Simulation summary

Task: estimate the DFT-PBEsol result for PtNi4 (I4/mmm) (spins ferromagnetic).
Answer: lattice constant a 2.591 angstrom, cell parameter along the c axis 17.05 angstrom, mass density 12.47 g cm⁻³ and average nearest-neighbor distance 2.466 angstrom

Q: What does r²SCAN+D3(BJ) give for Hf2TiSe4Te2 (Cm)?
A: The lattice constant a is 19.52 angstrom, the b lattice parameter is 3.748 angstrom, the cell parameter along the c axis is 6.428 angstrom, the mass density is 6.893 g cm⁻³, the average nearest-neighbor distance is 2.653 angstrom and the angle between the a and c axes of the conventional cell is 90.21 degrees.

Q: What does r²SCAN+D3(BJ) give for fluorite-type PbO2?
A: The lattice constant a is 5.314 angstrom, the mass density is 10.59 g cm⁻³ and the average nearest-neighbor distance is 2.301 angstrom.
As measured, it has a = 5.349 Å (fluorite). As measured, PbO2 (tetragonal, P42/mnm) has a density of 9.37 g/cm³.

Task: estimate the DFT (r2SCAN) result for Co5Ga4Al (P4/mmm) (-0.75% uniaxial strain along [110]).
Answer: lattice constant a 2.830 angstrom, cell parameter along the c axis 14.25 angstrom, mass density 8.737 g cm⁻³, average nearest-neighbor distance 2.449 angstrom, shortest Co–X distance (X in the first shell) 2.445 angstrom and largest Co–ligand distance in the first coordination shell 2.468 angstrom

Task: estimate the DFT-PBEsol result for AlIn3S4 (Pm).
Answer: lattice constant a 4.457 angstrom, b lattice parameter 3.848 angstrom, cell parameter along the c axis 10.45 angstrom, mass density 4.631 g cm⁻³ and average nearest-neighbor distance 2.443 angstrom

Q: What does DFT (r2SCAN) give for Sc2IrCoGa4 (Amm2) (-2% biaxial strain in the (001) plane)?
A: The lattice constant a is 6.457 angstrom, the b lattice parameter is 4.005 angstrom, the cell parameter along the c axis is 9.728 angstrom, the mass density is 8.184 g cm⁻³, the average nearest-neighbor distance is 2.523 angstrom and the shortest Ir–X distance (X in the first shell) is 2.518 angstrom.

Task: estimate the DFT-PBEsol result for Co2Pt2Ni3 (C2/m) (+2.4% uniaxial strain along [010]).
Answer: lattice constant a 8.030 angstrom, b lattice parameter 3.680 angstrom, cell parameter along the c axis 5.725 angstrom, mass density 13.58 g cm⁻³, average nearest-neighbor distance 2.527 angstrom and shortest Ni–X distance (X in the first shell) 2.521 angstrom

Task: estimate the r²SCAN+D3(BJ) result for C16H6Cl2N4 (P21/c) (at 4 GPa).
Answer: lattice constant a 3.413 angstrom, b lattice parameter 18.24 angstrom, cell parameter along the c axis 8.814 angstrom, mass density 2.045 g cm⁻³, average nearest-neighbor distance 1.250 angstrom and shortest H–X distance (X in the first shell) 1.078 angstrom

Q: What does DFT (r2SCAN) give for Ru2CoNiSi4 (Cmmm) (+1% biaxial strain in the (010) plane)?
A: The lattice constant a is 5.786 angstrom, the b lattice parameter is 7.976 angstrom, the cell parameter along the c axis is 4.082 angstrom, the mass density is 7.618 g cm⁻³, the average nearest-neighbor distance is 2.453 angstrom and the shortest Ni–X distance (X in the first shell) is 2.464 angstrom.

Task: estimate the DFT (r2SCAN) result for In4NP2As (Pm) (-2% biaxial strain in the (100) plane).
Answer: lattice constant a 6.689 angstrom, b lattice parameter 3.948 angstrom, cell parameter along the c axis 6.897 angstrom, mass density 5.563 g cm⁻³, average nearest-neighbor distance 2.358 angstrom and shortest As–X distance (X in the first shell) 2.588 angstrom

Task: estimate the r²SCAN+rVV10 result for Al3B4N4P3 (Imm2).
Answer: lattice constant a 2.792 angstrom, b lattice parameter 2.800 angstrom, cell parameter along the c axis 38.57 angstrom, mass density 3.008 g cm⁻³ and average nearest-neighbor distance 1.818 angstrom

Q: What does hybrid DFT (HSE06) give for MgZnTe2 (Pmn21)?
A: The lattice constant a is 4.440 angstrom, the b lattice parameter is 8.939 angstrom, the cell parameter along the c axis is 6.301 angstrom, the mass density is 4.580 g cm⁻³, the average nearest-neighbor distance is 2.692 angstrom and the shortest Zn–X distance (X in the first shell) is 2.664 angstrom.

Q: What does DFT-PBEsol give for MoAu5 (P2/m)?
A: The lattice constant a is 4.269 angstrom, the b lattice parameter is 4.038 angstrom, the cell parameter along the c axis is 6.244 angstrom, the mass density is 17.73 g cm⁻³, the average nearest-neighbor distance is 2.788 angstrom and the angle between the a and c axes of the conventional cell is 109.9 degrees.

Task: estimate the DFT-PBEsol result for Fe5Co5PtNi (Imm2) (+1% biaxial strain in the (001) plane).
Answer: lattice constant a 3.948 angstrom, b lattice parameter 3.952 angstrom, cell parameter along the c axis 17.46 angstrom, mass density 10.09 g cm⁻³, average nearest-neighbor distance 2.413 angstrom and shortest Pt–X distance (X in the first shell) 2.548 angstrom

Q: What does rVV10 give for C12H10P2Te2 (P1)?
A: The lattice constant a is 4.490 angstrom, the b lattice parameter is 9.210 angstrom, the cell parameter along the c axis is 9.592 angstrom, the mass density is 2.288 g cm⁻³, the average nearest-neighbor distance is 1.308 angstrom and the shortest Te–X distance (X in the first shell) is 2.140 angstrom.

Task: estimate the DFT (r2SCAN) result for NaC9H7O7 (P-1) (remark: doubtful: two programs disagree under PBEsol).
Answer: lattice constant a 7.058 angstrom, b lattice parameter 7.080 angstrom and largest O–ligand distance in the first coordination shell 1.476 angstrom
As measured, it has a = 7.053, b = 7.124, c = 10.566 Å (single crystal, 296 K, single-crystal X-ray diffraction, on the paper's own axes).

Q: What does hybrid DFT (HSE06) give for PtSeO4 (Cmcm) (at 5 GPa)?
A: The lattice constant a is 6.416 angstrom, the b lattice parameter is 6.669 angstrom, the cell parameter along the c axis is 6.365 angstrom, the mass density is 8.245 g cm⁻³, the average nearest-neighbor distance is 1.841 angstrom and the shortest O–X distance (X in the first shell) is 1.686 angstrom.

Q: What does hybrid DFT (HSE06) give for GeSiCSn (I212121) (+1% uniaxial strain along [010])?
A: The lattice constant a is 5.146 angstrom, the b lattice parameter is 5.397 angstrom, the cell parameter along the c axis is 10.29 angstrom, the mass density is 5.378 g cm⁻³, the average nearest-neighbor distance is 2.133 angstrom and the shortest C–X distance (X in the first shell) is 1.931 angstrom.

Q: What does HSE06+D3 give for BiSe2 (C2/m) (-1.2% uniaxial strain along [010])?
A: The lattice constant a is 16.73 angstrom, the b lattice parameter is 4.108 angstrom, the cell parameter along the c axis is 12.19 angstrom, the mass density is 7.344 g cm⁻³, the average nearest-neighbor distance is 2.588 angstrom and the shortest Bi–X distance (X in the first shell) is 2.706 angstrom.

Q: What does DFT (r2SCAN) give for Ca2Au2Ga3Al (Cm) (+3.6% uniaxial strain along [100])?
A: The lattice constant a is 10.70 angstrom, the b lattice parameter is 4.425 angstrom, the cell parameter along the c axis is 6.784 angstrom, the mass density is 7.344 g cm⁻³, the average nearest-neighbor distance is 2.738 angstrom and the shortest Al–X distance (X in the first shell) is 2.628 angstrom.

Q: What does DFT (r2SCAN) give for TiVCr2N4 (Pmmm) (at 6 GPa)?
A: The lattice constant a is 2.940 angstrom, the b lattice parameter is 4.167 angstrom, the cell parameter along the c axis is 5.885 angstrom, the mass density is 5.961 g cm⁻³, the average nearest-neighbor distance is 2.075 angstrom and the shortest N–X distance (X in the first shell) is 2.066 angstrom.

Q: What does hybrid DFT (HSE06) give for Ta2O5 (C2/m) (+0.8% uniaxial strain along [001])?
A: The lattice constant a is 8.645 angstrom, the b lattice parameter is 6.659 angstrom, the cell parameter along the c axis is 5.936 angstrom, the mass density is 5.781 g cm⁻³, the average nearest-neighbor distance is 1.871 angstrom and the shortest Ta–X distance (X in the first shell) is 1.848 angstrom.
Measurements on unstrained Ta2O5 (rhombic) find a density of 8.2 g/cm³.

Q: What does hybrid DFT (HSE06) give for CuAgSbO3 (Pc) (at 2.5 GPa)?
A: The lattice constant a is 5.988 angstrom, the b lattice parameter is 5.939 angstrom, the cell parameter along the c axis is 10.40 angstrom, the mass density is 7.104 g cm⁻³, the average nearest-neighbor distance is 1.987 angstrom and the shortest Sb–X distance (X in the first shell) is 1.923 angstrom.

Q: What does DFT (r2SCAN) give for Sc2Fe2CSn2 (C2/m) (spins ferromagnetic)?
A: The lattice constant a is 11.19 angstrom, the b lattice parameter is 3.387 angstrom, the cell parameter along the c axis is 7.411 angstrom, the mass density is 6.208 g cm⁻³, the average nearest-neighbor distance is 2.253 angstrom and the angle between the a and c axes of the conventional cell is 120.8 degrees.

Task: estimate the DFT-PBEsol result for UNi2P2 (I4/mmm).
Answer: lattice constant a 3.709 angstrom, cell parameter along the c axis 9.852 angstrom, mass density 10.23 g cm⁻³, average nearest-neighbor distance 2.377 angstrom, shortest P–X distance (X in the first shell) 2.252 angstrom and largest P–ligand distance in the first coordination shell 2.370 angstrom

Q: What does DFT-PBEsol give for Co3Ni3GeSi5 (Pmm2) (-0.5% biaxial strain in the (001) plane)?
A: The lattice constant a is 2.849 angstrom, the b lattice parameter is 3.331 angstrom, the cell parameter along the c axis is 14.24 angstrom, the mass density is 6.953 g cm⁻³, the average nearest-neighbor distance is 2.332 angstrom and the shortest Ge–X distance (X in the first shell) is 2.344 angstrom.

Q: What does r²SCAN+D3(BJ) give for OCl2 (I41/amd) (at 0.5 GPa)?
A: The lattice constant a is 7.479 angstrom, the cell parameter along the c axis is 8.785 angstrom, the mass density is 2.349 g cm⁻³ and the average nearest-neighbor distance is 1.715 angstrom.

Task: estimate the DFT (r2SCAN) result for Pb2CdSeTe2 (I4/mmm).
Answer: lattice constant a 4.552 angstrom, cell parameter along the c axis 18.39 angstrom, mass density 7.507 g cm⁻³ and average nearest-neighbor distance 2.862 angstrom

Task: estimate the DFT (r2SCAN) result for Al2Ge2O7 (C2/m) (at 9 GPa).
Answer: lattice constant a 5.895 angstrom, b lattice parameter 8.147 angstrom, cell parameter along the c axis 4.787 angstrom, mass density 4.598 g cm⁻³, average nearest-neighbor distance 1.751 angstrom and ⟨dNN⟩ (Al site, 6-fold coordination) 1.929 angstrom

Task: estimate the hybrid DFT (HSE06) result for Ag6Ge2O7 (P21) (+1% uniaxial strain along [001]).
Answer: lattice constant a 5.480 angstrom, b lattice parameter 9.927 angstrom, cell parameter along the c axis 16.67 angstrom, mass density 6.623 g cm⁻³, average nearest-neighbor distance 1.935 angstrom and shortest Ge–X distance (X in the first shell) 1.733 angstrom
When Ag6Ge2O7 (P21) is measured, a = 5.371, b = 9.983, c = 16.225 Å (crystal structure determination, on the paper's own axes).

Q: What does DFT (r2SCAN) give for Nb6Co7 μ phase (at 20 GPa)?
A: The lattice constant a is 4.740 angstrom, the cell parameter along the c axis is 25.09 angstrom, the mass density is 9.897 g cm⁻³, the average nearest-neighbor distance is 2.449 angstrom, the shortest Co–X distance (X in the first shell) is 2.330 angstrom and the largest Co–ligand distance in the first coordination shell is 2.847 angstrom.

Q: What does r²SCAN+D3(BJ) give for TaNb5C3Se6 (Cm)?
A: The lattice constant a is 5.753 angstrom, the b lattice parameter is 9.966 angstrom, the cell parameter along the c axis is 9.255 angstrom, the mass density is 7.392 g cm⁻³, the average nearest-neighbor distance is 2.383 angstrom and the angle between the a and c axes of the conventional cell is 102.0 degrees.